LAK run on WCoGe [P3₁12, No. 151] finished: volume per atom = 13.9 Å3/atom
DFT-PBE run on In₂AgSn [P3̄m1, No. 164] (remark: doubtful) finished: ⟨vF⟩ = 9.501 10⁵ m/s
hybrid DFT (HSE06) run on potassium metaantimonate [Pnma, No. 62] finished: theoretical energy band gap = 0.79 eV
PET-OMAD-S (machine-learned potential) run on HfSF2 [P4/mmm] finished: volume per atom = 20.4 Å3/atom
DFT-PBEsol run on PdNi7Ge4Si4 [Pm], +2.25% biaxial strain in the (001) plane, other dimensions held finished: theoretical energy band gap = 0.00 eV
PBE+D3(BJ) run on LiZr₄N₄Cl₄ [R3̄m, No. 166], +1.5% biaxial strain in the (0001) plane, other dimensions held finished: mean NN distance = 2.310 Å, minimum distance from Zr to its nearest neighbors = 2.050 Å, d_max from Zr to its first coordination shell = 2.205 Å
DFT-PBE run on SnSi₁₁ [P4̄m2, No. 115] finished: theoretical minimum vertical band gap = 0.311 eV
GFN1-xTB (tight binding) run on MoSSe [P6̄m2, No. 187], +4.5% shear strain between [11-20] and [1-100] finished: conduction-band effective mass = 0.82 m₀
DFT-PBEsol run on Au₃Sn [Fm3̄m, No. 225] finished: volume per atom = 18.9 Å3/atom
PET-OMat-S (machine-learned potential) run on Zn₈Se₇Te [R3m, No. 160], +0.75% uniaxial strain along [0001] finished: energy difference ΔE with respect to the unstrained lattice = 0.399 meV atom⁻¹, uniaxial stress σ (positive in tension) = 0.685 GPa
DFT-PBEsol run on MnPtNi₆ [Fm3̄m, No. 225], +1.5% uniaxial strain along [001], other dimensions held finished: net magnetic moment μ = 0.92 Bohr magnetons per atom
DFT-PBEsol run on MnFeCo6 [P4/mmm], at 3 GPa finished: theoretical energy band gap = 0.00 eV
MACE-MPA-0 (machine-learned potential) run on Pb₂SeTe [P2/m, No. 10], P4/mmm order finished: volume per atom = 33.0 Å3/atom
DFT-PBE run on Zr₂TiN [P6₃/mmc, No. 194] finished: electronic density of states near the Fermi level (within about 0.2 eV) = 0.889 states/eV per atom
PET-MAD-S 1.6 (machine-learned potential) run on SnGeSi₂O₈ [Pmmm, No. 47], +3% biaxial strain in the (001) plane, other dimensions held finished: energy difference ΔE with respect to the unstrained lattice = 36.21 meV atom⁻¹, average in-plane stress (σxx + σyy)/2 (tensile > 0) = 19.32 GPa
LDA (VWN) run on Bi2S3, sheet, +2% biaxial strain in its plane finished: conduction-band effective mass = 0.19 m₀
HSE06@PBE run on BiSb3Se3Te3, sheet, +1.2% biaxial strain in its plane finished: theoretical minimum vertical band gap = 1.240 eV
DFT-PBEsol run on Ta₂NbPO₁₀ [Pmm2, No. 25] finished: formation energy per atom = -2.40 eV/atom
DFT (r2SCAN) run on zinc metasilicate [Imm2, No. 44] finished: volume per atom = 8.7 Å3/atom [measured: ZnSiO3 (C2/c): volume 11.05 Å³/atom (diffraction)]
EAM (force field) run on CsCl-type TiAu finished: volume per atom = 18.1 Å3/atom [measured: volume 17.23 Å³/atom (diffraction)]
PBE+D3(BJ) run on rock-salt cadmium selenide, started as Pmmn finished: polycrystalline shear modulus in the Voigt-Reuss-Hill approximation = 31.04 GPa, E_VRH = 81.06 GPa, energy relative to wurtzite = 53.40 meV atom⁻¹ [measured: CdSe (P63mc): shear modulus 15.3 GPa, Young's modulus 41 GPa (polycrystal, 298 K)]
DFT (r2SCAN) run on In₂NSb [P3m1, No. 156] finished: formation energy per atom = 0.12 eV/atom
PBE+D4 run on Tl₈C₄Te₂SeS [R3m, No. 160], +1% biaxial strain in the (11-20) plane (remark: doubtful: it includes the strain energy of another functional's geometry) finished: energy difference ΔE with respect to the unstrained lattice = -1.516 meV atom⁻¹
DFT-PBE run on InHF₂ [P4/mmm, No. 123], +3% biaxial strain in the (001) plane, other dimensions held finished: frequency of the lowest Γ-point optical mode (negative values denote imaginary frequencies) = 101.5 cm-1, ⟨ε∞⟩ = 2.886
MACE-MPA-0 (machine-learned potential) run on Sc₃NiSi₃ [C2/m, No. 12] finished: volume per atom = 16.7 Å3/atom
r²SCAN+D3(BJ) run on AgCu₆In₅ [P3m1, No. 156], at 8 GPa finished: electronic density of states near the Fermi level (within about 0.4 eV) = 0.319 states/eV per atom
PET-OMAD-S (machine-learned potential) run on Cd2ZnN2 [I4/mmm], -1.5% uniaxial strain along [110] finished: energy difference ΔE with respect to the unstrained lattice = 0.887 meV atom⁻¹, uniaxial stress σ (positive in tension) = -1.334 GPa
DFT (r2SCAN) run on Mg2GeSnO6 [Cc] finished: a = 10.94 Å, unit-cell parameter b = 9.104 Å, c = 5.550 Å, density = 4.394 g/cm³, mean NN distance = 1.868 Å, β angle of the conventional unit cell = 113.2 deg
PBE+D3(BJ) run on Bi₄S₃Te₃ [R3m, No. 160], +2% uniaxial strain along [1-100], other dimensions held finished: mean NN distance = 2.960 Å, minimum distance from Te to its nearest neighbors = 3.025 Å, d_max from Te to its first coordination shell = 3.048 Å
DFT (LDA) run on CoMg3O4 [Pm] finished: maximum site-projected spin moment = 2.344 Bohr magnetons
PBE+D3(BJ) run on ScSbS₃ [C2/m, No. 12] finished: formation energy per atom = -1.08 eV/atom
DFT (r2SCAN) run on Mg5S4Se [Imm2] finished: volume per atom = 23.3 Å3/atom